{"formula": "4H-tin(IV) sulfide", "sg": "P63mc, hexagonal", "case": "pressure: 1.5 GPa", "measured": "SnS2 (P-3m1) at ambient pressure: smallest direct gap 2.88 eV (optical measurement)", "xc": "HSE06+D3(BJ)", "calculated smallest direct gap [eV]": 2.336}
{"formula": "Ag2CuAsS4", "sg": "I-42m", "xc": "HSE06 hybrid DFT", "calculated smallest direct gap [eV]": 1.289}
{"formula": "Al3B2NP4", "sg": "R3m, rhombohedral", "case": "keeping the Ga3B2NP4 lattice", "xc": "HSE06 hybrid DFT", "calculated smallest direct gap [eV]": 0.875}
{"formula": "Al2NP", "sg": "Cm", "case": "-3% uniaxial strain along [100]", "xc": "sX-LDA", "calculated smallest direct gap [eV]": 0.599}
{"formula": "In2Ga2Al3As7", "sg": "R3m", "case": "on the lattice of In2Ga2Al3P7", "xc": "r2SCAN meta-GGA", "calculated smallest direct gap [eV]": 1.060}
{"formula": "ordered Sc0.5Al0.5N", "sg": "R-3m, rhombohedral", "xc": "HSE06 hybrid DFT", "calculated smallest direct gap [eV]": 3.826}
{"formula": "Na2Ca2PAs", "sg": "P4mm", "xc": "r2SCANh", "calculated smallest direct gap [eV]": 2.264}
{"formula": "CsZnI3", "sg": "Cmc21, orthorhombic", "case": "pressure: 1.5 GPa", "xc": "revM06", "calculated smallest direct gap [eV]": 5.646}